When MoTi2Cr2N5 (space group R3m) is calculated with PBE, the density is 6.464 g/cm³, the mean distance to the nearest neighbour is 2.087 Å, the lattice constant a is 2.996 Å, the lattice constant c is 36.25 Å and the mean distance from the Mo site to its 6 nearest neighbours is 2.182 Å. When Bi3Ta3Te4Se2 (space group P3m1) is calculated with PBE+D3(BJ), the density is 9.330 g/cm³, the mean distance to the nearest neighbour is 2.919 Å, the lattice constant a is 4.574 Å, the lattice constant c is 18.05 Å and the mean distance from the Ta site to its 6 nearest neighbours is 2.803 Å. We ran rev-vdW-DF2 on CuPH4 (space group Cmmm) and found that its density is 3.328 g/cm³, its mean distance to the nearest neighbour is 1.761 Å, its lattice constant a is 5.888 Å, its lattice constant b is 5.978 Å, its lattice constant c is 2.794 Å and its mean distance from the P site to its 2 nearest neighbours is 1.736 Å. When CuFeOTe (space group P3m1) is calculated with PBE (remark: not the ground state), the density is 6.323 g/cm³, the mean distance to the nearest neighbour is 2.129 Å, the lattice constant a is 3.528 Å, the lattice constant c is 6.406 Å and the mean distance from the Te site to its 4 nearest neighbours is 2.606 Å. We ran PBEsol on rutile platinic oxide and found that its density is 11.60 g/cm³, its lattice constant a is 4.511 Å, its lattice constant c is 3.196 Å and its mean distance from the Pt site to its 6 nearest neighbours is 1.997 Å. Experimentally, PtO2 (P42/mnm) has a = 4.485, c = 3.13 Å (powder). Experimentally, PtO2 (P-3m1) has a density of 10.2 g/cm³. We ran PBEsol on Mo2As3 (space group C2/m) and found that its density is 8.173 g/cm³, its mean distance to the nearest neighbour is 2.505 Å, its lattice constant a is 13.31 Å, its lattice constant b is 3.214 Å, its lattice constant c is 9.595 Å and its β of the conventional cell is 124.4 °. When it is measured, b = 3.235, c = 9.643 Å (quoted from ICSD 43184, on the paper's own axes). When Sn2Si3 (space group R-3m) is calculated with PBEsol, the density is 4.226 g/cm³, the mean distance to the nearest neighbour is 2.500 Å, the lattice constant a is 4.130 Å, the lattice constant c is 51.36 Å and the mean distance from the Sn site to its 4 nearest neighbours is 2.623 Å. When Zn2SeTe (space group Amm2) is calculated with PBE, the density is 5.942 g/cm³, the mean distance to the nearest neighbour is 2.566 Å, the lattice constant a is 5.234 Å, the lattice constant b is 5.483 Å, the lattice constant c is 6.570 Å and the mean distance from the Zn site to its 5 nearest neighbours is 2.735 Å. We ran PBEsol on Al2Sc3N5 (space group R-3m) and found that its density is 4.278 g/cm³, its mean distance to the nearest neighbour is 2.146 Å, its lattice constant a is 3.053 Å, its lattice constant c is 37.34 Å and its mean distance from the Al site to its 6 nearest neighbours is 2.100 Å. When gallium mononitride (space group Fmm2) (1.5 GPa) is calculated with rVV10, the density is 5.095 g/cm³, the mean distance to the nearest neighbour is 1.868 Å and the shortest distance from Ga to another atom is 1.868 Å. As measured, GaN (wurtzite, P63mc) at ambient pressure has a density of 6.1 g/cm³ (300 K). We ran r2SCAN on Sc5Al2Sb7 (space group C2/m) and found that its density is 5.312 g/cm³, its mean distance to the nearest neighbour is 2.896 Å, its lattice constant a is 13.18 Å, its lattice constant b is 5.837 Å, its lattice constant c is 9.289 Å and its β of the conventional cell is 98.12 °. When L21 TiFe2Sn (under biaxial strain of -0.5% in the (001) plane) is calculated with PBEsol, the density is 8.793 g/cm³, the mean distance to the nearest neighbour is 2.575 Å, the shortest distance from Sn to its first shell of neighbours is 2.575 Å, the longest distance from Sn to its first shell of neighbours is 2.575 Å and the strain normal to the (001) plane is 0.366 %. When ScTaSbP (space group P-6m2) (P-6m2 ordering, 5% unlike pairs) is calculated with PBEsol, the density is 8.033 g/cm³, the mean distance to the nearest neighbour is 2.609 Å, the lattice constant a is 3.726 Å and the lattice constant c is 26.04 Å. We ran PBE+D3(BJ) on TiReS4 (space group P-3m1) and found that its density is 5.652 g/cm³, its mean distance to the nearest neighbour is 2.401 Å, its lattice constant a is 3.261 Å, its lattice constant c is 23.11 Å and its mean distance from the Ti site to its 6 nearest neighbours is 2.414 Å. We ran PBE on Ta2MoSi6 (space group C222) and found that its density is 8.077 g/cm³, its mean distance to the nearest neighbour is 2.564 Å, its lattice constant a is 4.731 Å, its lattice constant b is 8.292 Å, its lattice constant c is 6.565 Å and its mean distance from the Mo site to its 10 nearest neighbours is 2.678 Å. When Sc2TiFeO6 (space group Amm2) is calculated with r2SCAN, the density is 2.915 g/cm³, the mean distance to the nearest neighbour is 1.875 Å, the lattice constant a is 6.188 Å, the lattice constant b is 5.867 Å, the lattice constant c is 9.089 Å and the mean distance from the Sc site to its 3 nearest neighbours is 2.018 Å.